{"compound": "K2Cd3Te4", "space_group": "C222, orthorhombic", "method": "HSEsol", "mean atomic volume [A^3/atom]": 34.2}
{"compound": "CsMgScSe3", "space_group": "Cmcm, orthorhombic", "method": "r2SCAN+rVV10", "mean atomic volume [A^3/atom]": 28.8}
{"compound": "HfNb3O6", "space_group": "R-3, rhombohedral", "system": "spin polarisation off", "method": "DFT (PBE)", "mean atomic volume [A^3/atom]": 14.2}
{"compound": "Na2Mg2TeO6", "space_group": "C2221, orthorhombic", "method": "DFT (r2SCAN)", "mean atomic volume [A^3/atom]": 12.0}
{"compound": "MgNiAl2", "space_group": "Cmcm", "method": "DFT (r2SCAN)", "mean atomic volume [A^3/atom]": 15.6}
{"compound": "Li2Mg4GeAs2", "space_group": "P-3m1", "method": "DFT (r2SCAN)", "mean atomic volume [A^3/atom]": 20.4}
{"compound": "Cs2NaLiF4", "space_group": "C2, monoclinic", "method": "DFT (r2SCAN)", "mean atomic volume [A^3/atom]": 19.8}
{"compound": "KCu2Mo2Cl9", "space_group": "P1, triclinic", "method": "DFT (r2SCAN)", "mean atomic volume [A^3/atom]": 25.5}
{"compound": "Li3Ga2", "space_group": "R-3m, rhombohedral", "method": "DFT (PBE)", "mean atomic volume [A^3/atom]": 15.3, "measured": "volume 15.30 Å³/atom (diffraction)"}
{"compound": "VNi3Al2", "space_group": "P-3m1, trigonal", "method": "DFT (PBE)", "mean atomic volume [A^3/atom]": 12.2}
{"compound": "Ni2Te", "space_group": "P4/nmm, tetragonal", "method": "r2SCAN+rVV10", "mean atomic volume [A^3/atom]": 15.2}
{"compound": "NaZnAlAs2", "space_group": "P3m1", "method": "DFT (r2SCAN)", "mean atomic volume [A^3/atom]": 21.3}